ordered W<sub>0.5</sub>Mo<sub>0.5</sub>Se<sub>2</sub>, 2D slab, ε = +2.4% along the shortest lattice translation, zero transverse strain / Stillinger-Weber (force field) (remark: without LO-TO splitting) / highest optical phonon frequency at Γ: 392 cm-1
A7 Sb, ε = -2.25% along [1-100], all other strain components zero / SevenNet-l3i5 (machine-learned potential) (remark: without LO-TO splitting) / highest optical phonon frequency at Γ: 149 cm-1 [measured: unstrained Sb (R-3m): highest zone-centre phonon 150.8 cm⁻¹ (single crystal, 290 K, femtosecond pump-probe reflectivity)]
Cu<sub>2</sub>La<sub>2</sub>CaO<sub>6</sub> (I4/mmm) / SevenNet-0 (machine-learned potential) (remark: without LO-TO splitting) / highest optical phonon frequency at Γ: 599 cm-1
hcp Y (P6<sub>3</sub>/mmc) / GGA-PBEsol (remark: without LO-TO splitting) / highest optical phonon frequency at Γ: 158 cm-1
wurtzite CdO (P63mc) / GGA-PBEsol (remark: without LO-TO splitting) / highest optical phonon frequency at Γ: 432 cm-1 [measured: CdO (rocksalt, Fm-3m): highest zone-centre phonon 262 cm⁻¹ (infrared measurements)]
KLaTi2O6 (Amm2) / GGA-PBE (remark: without LO-TO splitting) / highest optical phonon frequency at Γ: 709 cm-1
ordered Mg<sub>0.5</sub>Hg<sub>0.5</sub>Se (R3m), constrained to the MgHgS<sub>2</sub> lattice / SevenNet-l3i5 (machine-learned potential) (remark: without LO-TO splitting) / highest optical phonon frequency at Γ: 323 cm-1
WSe<sub>2</sub>, 2D slab, constrained to the WS<sub>2</sub> lattice / revPBE (remark: without LO-TO splitting) / highest optical phonon frequency at Γ: 307 cm-1
Sc<sub>2</sub>CdTe<sub>4</sub> (I-4) / SevenNet-l3i5 (machine-learned potential) (remark: without LO-TO splitting) / highest optical phonon frequency at Γ: 231 cm-1
CsO (Immm), 2 GPa / LDA (remark: without LO-TO splitting) / highest optical phonon frequency at Γ: 868 cm-1 [measured: CsO (Immm) at ambient pressure: highest zone-centre phonon 742.5 cm⁻¹ (powder, Raman)]
HfAl<sub>2</sub>SnO<sub>6</sub> (P4/mmm) / MACE-MPA-0+D3(BJ) (machine-learned potential) (remark: without LO-TO splitting) / highest optical phonon frequency at Γ: 875 cm-1
ordered W<sub>0.5</sub>Mo<sub>0.5</sub>STe (P-6m2), +1.5% [11-20]/[0001] shear strain / MACE-MPA-0+D3(BJ) (machine-learned potential) (remark: without LO-TO splitting) / highest optical phonon frequency at Γ: 404 cm-1
ScBaGeH (P-6m2) / PET-MAD-S 1.6+D3(BJ) (machine-learned potential) (remark: without LO-TO splitting) / highest optical phonon frequency at Γ: 844 cm-1
AlYO<sub>3</sub> (R-3c) / SevenNet-0+D3(BJ) (machine-learned potential) (remark: without LO-TO splitting) / highest optical phonon frequency at Γ: 758 cm-1
Ga<sub>6</sub>PAs<sub>2</sub>Sb<sub>3</sub> (P3m1), constrained to the In<sub>6</sub>PAs<sub>2</sub>Sb<sub>3</sub> lattice / PET-OMat-S (machine-learned potential) (remark: without LO-TO splitting) / highest optical phonon frequency at Γ: 267 cm-1
NiSi (Pmmn), biaxial ε<sub>∥</sub> = +2.4%, (010) plane / GGA-PBEsol (remark: without LO-TO splitting) / highest optical phonon frequency at Γ: 385 cm-1 [measured: NiSi (Pnma): highest zone-centre phonon 398 cm⁻¹ (film, Raman scattering at room temperature)]